Computed values

formula & symmetry & measured & method & remark & calculated E_gap [eV] \\
\hline
trigonal ZrGaKBr6 & P-31c & - & r2SCAN+rVV10 & - & 2.34 \\
triclinic Al2CdTe3Se & P1 & - & HSE06 & - & 2.57 \\
monoclinic PaEuSr2O6 & C2/m & - & HSE06 & - & 3.39 \\
K2Co3S4 & Fmmm & - & HSE06 & - & 2.41 \\
monoclinic C20H12Cl2HgN2 & P2/c & - & HSE06 & - & 2.82 \\
monoclinic VBaSe3 & P2_1/m & - & HSE06 & - & 1.11 \\
orthorhombic Ag2NaCl4 & Imma & - & HSE06 & - & 0.00 \\
Sr3Cu2Sc2O5S2 & I4/mmm & optical gap = 3.1 eV (at an unstated temperature) & HSE06 & - & 3.10 \\
trigonal Nb3SBr6Cl & P3m1 & - & HSE06 & - & 1.61 \\
hexagonal AuPrGe & P6_3mc & - & HSE06 & 4f levels left out & 0.00 \\
Cd2SiS4 & I-42m & - & HSE06 & - & 3.29 \\
orthorhombic NH3BH3 & Cmc2_1 & - & HSE06 & - & 7.43 \\
RbCrSn2Cl8 & P-1 & - & r2SCAN+U+rVV10 & - & 2.03 \\
monoclinic U2PaCs3As6 & C2/m & - & HSE06 & - & 1.08 \\
tetragonal MnZnCu2S4 & I-42m & - & HSE06 & - & 0.00 \\
trigonal Mg2BaN2 & P-3m1 & - & HSE06 & - & 1.94 \\